We ran DFT-r2SCAN on Li3Y3HfSe8 (R-3m) and found that its volume is 24.2 Å³/atom.
When B4Cr3Mo2 (No. 14) is calculated with DFT-r2SCAN, the volume is 9.5 Å³/atom.
When FGeO3P (No. 14) is calculated with r2SCAN+rVV10, the volume is 14.1 Å³/atom.
When CeNa2Se4Th (No. 10) is calculated with r2SCAN+rVV10, the volume is 26.8 Å³/atom.
We ran DFT-r2SCAN on Cl6Na2Pt (No. 14) and found that its volume is 23.4 Å³/atom.
We ran DFT-r2SCAN on Cr3FeTi2 (No. 166) and found that its volume is 13.4 Å³/atom.
When AcC2LiN4 (No. 11) is calculated with DFT-r2SCAN, the volume is 13.6 Å³/atom.
We ran r2SCAN+U+rVV10 on Br6KTiTl2 (No. 2) and found that its volume is 33.2 Å³/atom.
When AuNpRbTe3 (No. 63) is calculated with r2SCAN+rVV10, the volume is 33.2 Å³/atom.
We ran DFT-r2SCAN on Ag3O4P (No. 31) and found that its volume is 14.1 Å³/atom. As measured, Ag3O4P (P-43n) has a volume of 13.68 Å³/atom (diffraction).
We ran DFT-r2SCAN on Ni2Pt2Cu3 (C2/m) and found that its volume is 12.4 Å³/atom.
We ran r2SCAN+rVV10 on C20H20Cl4CuN14 (P-1) and found that its volume is 11.0 Å³/atom.
When BY (No. 123) is calculated with DFT-r2SCAN, the volume is 18.5 Å³/atom.
When Ir2La3O (No. 15) is calculated with DFT-r2SCAN, the volume is 23.8 Å³/atom.
We ran DFT-r2SCAN on MoNi2Rh (No. 119) and found that its volume is 12.5 Å³/atom.
We ran DFT-r2SCAN on Ga2IrSc3 (No. 123) and found that its volume is 17.9 Å³/atom.
When C9H7N3OS (No. 2) is calculated with r2SCAN+rVV10, the volume is 10.2 Å³/atom. In experiments on C9H7N3OS (P-1), the volume is 10.97 Å³/atom (298 K, diffraction).
We ran DFT-r2SCAN on FeRhTi2 (No. 123) and found that its volume is 14.2 Å³/atom.
When MgPd4Sb2 (No. 123) is calculated with DFT-r2SCAN, the volume is 18.2 Å³/atom.
When Co6YZn6 (No. 71) is calculated with DFT-r2SCAN, the volume is 13.5 Å³/atom.
We ran DFT-r2SCAN on BaPtZnGe2 (I-4m2) and found that its volume is 21.5 Å³/atom.
We ran DFT-r2SCAN on TiPd2CuAu (P21/m) and found that its volume is 14.8 Å³/atom.
We ran r2SCAN+U on Ce2U3O10 (P-1) and found that its volume is 13.6 Å³/atom.
We ran DFT-r2SCAN on Fe2Zr13 (No. 2) and found that its volume is 21.5 Å³/atom.